First-principles data

formula & symmetry & case & method & remark & result & experiment \\
\hline
rock-salt VN & Fm-3m & - & GFN1-xTB (tight binding) & - & average volume per atom 8.3 Å³/atom & volume 8.79 Å³/atom (diffraction) \\
PbSe$_{3}$Sn$_{2}$ & P-3m1, #164 & -4.5% [0001] uniaxial strain & SevenNet-l3i5 (machine-learned potential) & without LO-TO splitting & maximum zone-center phonon frequency (no LO-TO splitting) 151 1/cm & - \\
O$_{4}$SiZr & Imm2, #44 & fixed GeSiO$_{4}$ cell & GGA-PBEsol & - & avg. NN distance r$_{NN}$ 1.684 Å; average Zr-site bond length (4 nearest neighbors) 1.936 Å & - \\
InGaP2 & Aem2 & - & GGA-PBE & - & E − E(Pmn21 ordering) -3.444 meV/atom & - \\
NaBiTi2O6 & Cmm2 & at 4 GPa & GGA-PBE & doubtful: it includes the strain energy of another functional's geometry & enthalpy relative to the P4mm phase 0.070 meV/atom & - \\
CoNi$_{4}$Si$_{10}$ & R-3m, #166 & -0.75% [0001] uniaxial strain & MACE-MPA-0 (machine-learned potential) & - & average volume per atom 13.3 Å³/atom & - \\
MgO$_{4}$Zn$_{3}$ & Pm, #6 & under an applied pressure of 2 GPa & GGA-PBE & - & m$_{e}$* 0.21 m_0 & - \\
Mn$_{2}$STe & P2$_{1}$/m, #11 & -2.4% [001] uniaxial strain & GGA-PBE & - & longest Mn bond length in the first coordination shell 2.874 Å; average strain perpendicular to the loading direction 0.637 % & - \\